* kesterite-type copper zinc germanium sulfide, +1% biaxial strain in the (100) plane: HSE cell volume per atom 19.1 A^3/atom
* KLiGeF6 [P312]: RS-DDH calculated smallest valence-to-conduction band gap at the same k-point 12.66 eV
* Cs2HgClBr3 [Immm], +1% biaxial strain in the (100) plane, other dimensions held: GGA-PBEsol (remark: without LO-TO splitting) highest phonon wavenumber at q = 0 (without LO–TO splitting) 184 cm-1
* SrLuSb [I4/mmm]: LDA (remark: doubtful: it includes the strain energy of another functional's geometry) formation enthalpy -0.81 eV per atom
* CsLiS [R-3m]: GGA-PBEsol (remark: doubtful) mh* (harmonic average over directions) 2.084 m0
* MgNi2In [P4/mmm]: MS-PBEl density of states within about 0.2 eV of the Fermi energy 0.618 states/eV per atom, average Fermi velocity 4.670 10⁵ m/s, ΔE (vs. Fm-3m phase) 20.91 meV/atom
* In [I4/mmm], +3% biaxial strain in the (100) plane: GGA-PBEsol density of states within about 0.2 eV of the Fermi energy 0.437 states/eV per atom, average Fermi velocity 15.27 10⁵ m/s, ħω_p (directional average) 10.33 eV, mean ρ0 × λ over crystal directions 7.233 10⁻¹⁶ Ω m², mean in-plane stress σ∥ (positive = tensile) 2.077 GPa [expt.: unstrained In (I4/mmm): plasma energy = 10.9 eV (unrestricted Drude plus two-Lorentz fit)]
* ordered YAs0.2Sb0.8 [I4/mmm]: r²SCAN density of states within about 0.2 eV of the Fermi energy 0.094 states/eV per atom
* Al4GeO8 [C2/m], -1% uniaxial strain along [100]: GGA-PBEsol strain energy per atom 0.483 meV/atom, uniaxial tensile stress (negative in compression) -1.550 GPa
* PdAuZn [I4mm], +2.25% biaxial strain in the (001) plane: r²SCAN lattice parameter along the a axis 3.011 Å, c 10.08 Å, density 13.40 g/cm3, nearest-neighbor distance averaged over all atoms 2.621 Å, distance from palladium to the closest atom in its first coordination shell 2.583 Å, d_max from Pd to its first coordination shell 3.011 Å
* CsAu2RhCl6 [R-3]: LDA (remark: doubtful: it includes the strain energy of another functional's geometry) formation enthalpy -0.77 eV per atom
* Sc2Co3PtAg2 [Fmmm]: r²SCAN+rVV10 cell volume per atom 14.9 A^3/atom
* CuGa3As2Te2 [P-4m2]: HSE calculated bandgap 0.84 eV
* YRu2Sb2 [I4/mmm]: PET-OMat-S (machine-learned potential) bulk modulus K 114 GPa
* CaGeIn4Se8 [R3m]: SevenNet-0 (machine-learned potential) cell volume per atom 28.9 A^3/atom
* ordered Cd0.5Zn0.5S [Pmn2_1]: GGA-PBEsol formation enthalpy -0.72 eV per atom
* Pt2AgAu [P2/m]: GGA-PBEsol formation enthalpy -0.03 eV per atom
* Rb2PdH6 [Fm-3m], +1.6% uniaxial strain along [110]: GGA-PBEsol cell volume per atom 16.9 A^3/atom
* InGaAlVAs4 [Pm], +1.6% uniaxial strain along [100]: HSE cell volume per atom 24.7 A^3/atom
* TaNb2Ti2N5 [P3m1]: r²SCAN cell volume per atom 10.4 A^3/atom
* Li3Tl2Br5 [C2/m], +0.5% biaxial strain in the (001) plane: GGA-PBEsol calculated bandgap 2.99 eV
* AgCuHgSiTe4 [I-4]: HSEsol CBM effective mass 0.08 m0
* 2H-GaCuO2 [P63/mmc]: MS0 cell volume per atom 11.0 A^3/atom [expt.: GaCuO2 (R-3m): volume = 11.32 Å³/atom (diffraction)]
* CuPdAs [F-43m]: HSE minimum optical phonon frequency ω_min at the Γ point (imaginary modes negative) 126.6 cm-1
* In4AlP4As [Imm2]: r²SCAN calculated smallest valence-to-conduction band gap at the same k-point 1.177 eV
* MgHfIrZn [F-43m]: PET-OMAD-S (machine-learned potential) Hill shear modulus 46.06 GPa, VRH Young's modulus 124.4 GPa, elastic tensor component C11 169.1 GPa, elastic tensor component C12 123.9 GPa, elastic tensor component C44 73.93 GPa, ν_VRH 0.351
* Cu2Ga2STe3 [C2]: GGA-PBEsol bulk modulus K 63 GPa
* Al2Tl2SSe3 [P3m1], -3% biaxial strain in the (0001) plane: r²SCAN+SOC cell volume per atom 22.0 A^3/atom
* NaLiIn2Se4 [I-4]: DD-RSH-CAM calculated bandgap 3.10 eV
* BaPt4Cd [F-43m], +2% biaxial strain in the (001) plane, other dimensions held: GGA-PBEsol (remark: without LO-TO splitting) highest phonon wavenumber at q = 0 (without LO–TO splitting) 185 cm-1
* In2S2BrI [Pmm2]: PET-OMat-S+D3(BJ) (machine-learned potential) bulk modulus K 25 GPa
* chalcopyrite copper gallium sulfide [I-42d], -0.75% biaxial strain in the (001) plane: r²SCAN cell volume per atom 18.5 A^3/atom [expt.: unstrained CuGaS2 (I-42d): volume = 18.75 Å³/atom (diffraction)]